Calculated properties

RhV2C (space group P63/mmc, no. 194), neutral rhodium on the vanadium site, calculated in a cell of 32 atoms
functional: DFT-PBEsol
DOS within ~0.4 eV of EF: 0.720 states/eV per atom

In5Ge, (010)-oriented slab, approx. thickness 8 Å, Ga instead of the outermost In
functional: DFT-r2SCAN
work function Φ: 4.2 eV

CePt2RhB (space group P4/mmm)
functional: DFT-PBEsol
highest spin moment of any atom: 0.573 μ_B
alloy formation enthalpy from the Pm-3m parent compounds CeRh3B and CePt3B: 14.73 meV atom⁻¹

PtCs2F4Cl2 (space group I4/mmm, no. 139), (100) surface plane, thickness t = 7.0 Å
functional: MGGAC
computed VBM–CBM gap: 3.2 eV

ZnCuTe2 (space group P3m1, no. 156)
functional: SevenNet-0 (machine-learned potential)
average volume per atom: 28 Å³ per atom

VZrHf2N4 (space group R3m, no. 160)
functional: DFT-PBEsol
DOS within ~0.4 eV of EF: 0.487 states/eV per atom

SnAu3In (space group Pmmn, no. 59), (100) surface plane, thickness t = 3.7 Å
functional: DFT-PBEsol
remark: doubtful
DOS within ~0.2 eV of EF: 0.331 states/eV per atom

Al2Cu3 (space group R-3m, no. 166), (10-11) surface plane, thickness t = 9.3 Å
functional: AM05
work function Φ: 4.1 eV

TaHfGe (space group P4/nmm, no. 129)
functional: r2SCAN+SOC
DOS within ~0.2 eV of EF: 0.368 states/eV per atom

Ni4PtFe4Mn (space group P4mm, no. 99), (110) surface plane, thickness t = 3.6 Å
functional: DFT-HSE06
DOS within ~0.2 eV of EF: 0.227 states/eV per atom
spin polarization P close to the Fermi level: 8.69 %
highest spin moment of any atom: 4.287 μ_B

Pd4LaP2 (space group P42/mnm, no. 136)
functional: HSEsol
DOS within ~0.4 eV of EF: 0.407 states/eV per atom

Sc2Ni6Si, (0001) film, about 11 Å thick (on the ordered crystal's own axes)
functional: DFT-PBEsol
DOS within ~0.2 eV of EF: 0.460 states/eV per atom

ZnNiPtHf (space group I-4m2, no. 119), (100) surface plane, thickness t = 9.9 Å
functional: DFT-HSE06
remark: doubtful: it includes the strain energy of another functional's geometry
γ_surf: 1.9 J/m2

Ga2Al2P3As (space group P3m1)
functional: HISS+SOC
computed VBM–CBM gap: 2.3 eV

Ga3Al2As4Sb (space group Cm), (010) surface, 6.1 Å film
functional: DFT-HSE06
mean nearest-neighbour distance: 2.467 angstrom
extent of the slab's atomic coordinates along the surface normal: 4.866 angstrom
minimum atomic pair distance r_min: 2.419 angstrom

Pb3Sn2SeTe4 (space group I4/mmm), (110) surface, 9.5 Å film
functional: DFT-r2SCAN
EA: 3.7 eV

PdRhIr (space group P-3m1, no. 164), (10-10) surface plane, thickness t = 9.4 Å
functional: PET-OMAD-S (machine-learned potential)
γ_surf: 2.4 J/m2

AlGa5N4P2 (space group R3, no. 146), neutral phosphorus vacancy (next to 1 Al and 3 Ga), calculated in a cell of 24 atoms
functional: DFT-r2SCAN
average outward relaxation of the first-neighbor shell around the defect: -0.173 angstrom
maximum displacement of a host atom from its unrelaxed position: 0.323 angstrom

TeSe2 (space group C2, no. 5), neutral tellurium vacancy, calculated in a cell of 24 atoms
functional: r2SCAN+D3(BJ)
average outward relaxation of the first-neighbor shell around the defect: -0.267 angstrom
maximum displacement of a host atom from its unrelaxed position: 0.286 angstrom

PdSrAs (space group P63/mmc, no. 194), silver replacing palladium, 1/8 substitution
functional: WC
remark: doubtful
DOS within ~0.4 eV of EF: 0.611 states/eV per atom

Al3PtCa2 (space group R-3m, no. 166)
functional: DFT-PBEsol
bulk elastic modulus: 82 GPa

In4GaAs5 (space group I-4), (100) surface, 14.2 Å film
functional: DFT-HSE06
computed VBM–CBM gap: 1.3 eV
lab value: In0.8Ga0.2As (alloy, zinc blende, F-43m): band gap = 0.51 eV (film, 300 K, photoluminescence)

IrBiSb (space group P21/c)
functional: HISS+SOC
computed lowest direct bandgap: 0.793 eV

Nb5TaAs2P4 (space group P1, no. 1), neutral arsenic vacancy (site 1 of 2), 48-atom host supercell, chemical potentials taken from the elemental phases
functional: SevenNet-0+D3(BJ) (machine-learned potential)
energy of formation: 2.9 eV

Mo3S2SeTe3 (space group Cm, no. 8)
functional: HISS
computed VBM–CBM gap: 1.2 eV

Zn10Cu2Zr (space group P-1, no. 2), magnesium replacing zinc (10-fold site), 1/20 substitution
functional: DFT-PBEsol
ΔE_sub: 0.5 eV

W2Ba3O9 (space group R-3c, no. 167), antimony replacing tungsten, 1/4 substitution
functional: DFT-r2SCAN
total magnetic moment per cell: 1 μ_B
highest spin moment of any atom: 0.151 μ_B

VCo3 (space group Pm-3m), Au substituting for V, 1 in 8
functional: DFT-HSE06
ΔE_sub: 3.7 eV

NbFeS5 (space group P21/m)
functional: r2SCAN+rVV10
DOS within ~0.4 eV of EF: 0.301 states/eV per atom
spin polarization P close to the Fermi level: -51.89 %
highest spin moment of any atom: 1.557 μ_B

Pb2STe (space group R3m, no. 160), (11-20) surface plane, thickness t = 12.8 Å
functional: DFT-r2SCAN
ionisation energy: 4.8 eV

gamma′-Ni3Al (space group Pm-3m)
functional: PBEsol+DMFT
largest screened d-shell local moment in the paramagnetic phase: 0.150 μ_B
maximum instantaneous local moment of a d shell: 0.998 μ_B

Li4Ca2MgSi2N6 (space group C2/m)
functional: DFT-HSE06
unit cell dimension a: 5.870 angstrom
unit-cell edge length b: 9.760 angstrom
lattice parameter c: 5.589 angstrom
lab value: a = 5.906, b = 9.817, c = 5.611 Å (single crystal, 293 K, single-crystal X-ray diffraction, on the paper's own axes)